DFT results

[DFT (PBE)] alpha-NaS: lattice constant a = 7.671 Å, lattice constant c = 5.383 Å, density = 2.000 g/cm³, mean distance to the nearest neighbour = 2.523 Å, shortest distance between two atoms = 2.137 Å [measured: a = 7.629, c = 5.394 Å (X-ray rotation and powder photographs), density 2.01 g/cm³ (α, Na2O2 type)]
[PET-MAD-S 1.6 (machine-learned potential)] InAlN2 (space group Pmn21), (100) facet, 9.9 Å slab: surface energy = 1.62 J/m²
[PBE+D3(BJ)] HfZr2Se6 (space group P-3m1), neutral vacancy on the Hf sublattice, 36-atom supercell, referenced to the pure elements: defect formation energy = 6.99 eV
[DFT (PBEsol)] Na2CdSi (space group F-43m), (110) facet, 4.9 Å slab (remark: doubtful): density of states within about 0.2 eV of the Fermi level = 0.103 states/eV per atom
[DFT (PBE)] NiO, (001) film, about 8 Å thick, with Mg for the outermost Ni: work function = 3.37 eV
[DFT (PBEsol)] Ga, (0001)-oriented film, thickness: approx. 12 Å: density of states within about 0.2 eV of the Fermi level = 0.463 states/eV per atom
[DFT (PBE)] BiSbSe3 (space group R3m), sheet, 3 layers (remark: doubtful): ionization potential = 5.34 eV
[HSEsol] ScInN2 (space group P4/mmm), (110) surface, 9.1 Å film: electron affinity = 3.40 eV
[PBE+D3(BJ)] NbS2Cl2 (space group C2/m), neutral Li interstitial, 30-atom cell: largest shift of a host atom = 0.074 Å
[PET-OMAD-S (machine-learned potential)] L10 PdAu: shear modulus (Hill average) = 36.52 GPa, Young's modulus (Hill average) = 102.5 GPa, energy of mixing from Pd and Au in the Fm-3m structure = -85.65 meV/atom, Poisson's ratio (Hill average) = 0.404, longitudinal speed of sound in a polycrystal = 3.751 km/s, transverse speed of sound in a polycrystal = 1.508 km/s
[DFT (PBEsol)] ZrHfO4 (space group P2/c), (001) facet, 10.6 Å slab: mean distance to the nearest neighbour = 2.051 Å, distance between the film's outermost nuclei = 8.916 Å, shortest distance between two atoms = 2.042 Å
[PBE+rVV10L] AgGaSbCl (space group R3m), (11-20) facet, 8.7 Å slab (remark: doubtful: it includes the strain energy of another functional's geometry): surface energy = 0.30 J/m²
[PET-MAD-S 1.6 (machine-learned potential)] Sn2Si2S4TeSe3, sheet: energy of formation = -0.34 eV per atom
[DFT (PBEsol)] Ta (space group Im-3m): density of states within about 0.2 eV of the Fermi level = 1.308 states/eV per atom, mean Fermi velocity = 6.118 10⁵ m/s
[MACE-MPA-0 (machine-learned potential)] WAl12 (space group Im-3), neutral Al self-interstitial, 26-site supercell, μ_Al at the Al-rich limit: defect formation energy = 2.13 eV
[DFT (r2SCAN)] Al3GaO6 (space group R3), substitutional Cd impurity at the Ga site, site fraction 1/4: net spin moment of the cell = 1 μB, largest spin moment on one atom = 0.115 μB
[PW91] Ga3AlO6 (space group R3), neutral vacancy on the Al sublattice, 40-atom supercell, referenced to the pure elements (remark: doubtful: it includes the strain energy of another functional's geometry): defect formation energy = 12.35 eV
[rev-vdW-DF2] Ga4TeSeS2 (space group Cm), ultrathin sheet, 2-layer slab: mean electron mass = 0.18 electron masses
[PBE+D3(BJ)] VSnS2Se2 (space group C2/m), ultrathin sheet, 1 monolayer: work function = 5.56 eV
[DFT (PBEsol)] Be3CuO4 (space group Amm2), substitutional F impurity at the O site (next to 4 Be), site fraction 1/16 (remark: doubtful: it includes the strain energy of another functional's geometry): substitution energy = -1.18 eV
[HSE06@PBE] CdGeI4 (space group Pm), ultrathin sheet, 2-layer slab: theoretical smallest direct gap = 3.095 eV
[DFT (PBEsol)] Mo2WO9 (space group P-3m1) (remark: doubtful: the cell and its end members may not have kept one structure): energy of mixing from WO3 and MoO3 in the Pm-3m structure = 1.652 meV/atom
[DFT (PBEsol)] HgCd (space group R-3m), (11-20) facet, 14.2 Å slab: density of states within about 0.2 eV of the Fermi level = 0.385 states/eV per atom
[PW91] FeSi-type OsSi, (001) facet, 7.1 Å slab (remark: doubtful: it includes the strain energy of another functional's geometry): surface energy = 2.41 J/m²
[DFT (PBEsol)] TiZrSn2S8 (space group C2/m): volume = 22.2 Å³ per atom
[rSCAN] Li3Zn (space group Fm-3m), substitutional Bi impurity at the Zn site, site fraction 1/8: density of states within about 0.4 eV of the Fermi level = 0.371 states/eV per atom
[MACE-MPA-0+D3(BJ) (machine-learned potential)] BiSbSeTe2 (space group R3m), ultrathin sheet, 2-layer slab: cleavage energy = 0.44 J/m²
[PET-OMAD-S (machine-learned potential)] KNa5Sb2 (space group P3m1): bulk modulus = 18 GPa
[DFT (PBEsol)] Fe, (001)-oriented film, thickness: approx. 10 Å: density of states within about 0.2 eV of the Fermi level = 1.179 states/eV per atom, spin polarisation near the Fermi level = -14.21 %, largest spin moment on one atom = 2.951 μB
[DFT (PBE)] Fe4Sb3AsS4 (space group P1) (remark: doubtful: it includes the strain energy of another functional's geometry): energy of mixing from FeSbS and FeAsS in the P21/c structure = 15.94 meV/atom
[DFT (PBE)] Zn4SSeTe2 (space group Amm2), Cu substituting for Zn (next to 2 Se and 2 Te), 12.5% Cu: lattice constant a = 4.148 Å, lattice constant b = 8.196 Å, lattice constant c = 11.83 Å, mean distance from the doped site to its 4 nearest neighbours = 2.495 Å, change in volume per atom = -1.772 %
[HSE03] MoS2, substitutional Sb impurity at the S site in a sheet, 7.14% Sb-doped: theoretical widest gap near the Fermi level = 1.764 eV, theoretical gap between filled and empty levels = 0.000 eV, net spin moment of the cell = 1 μB, largest spin moment on one atom = 0.165 μB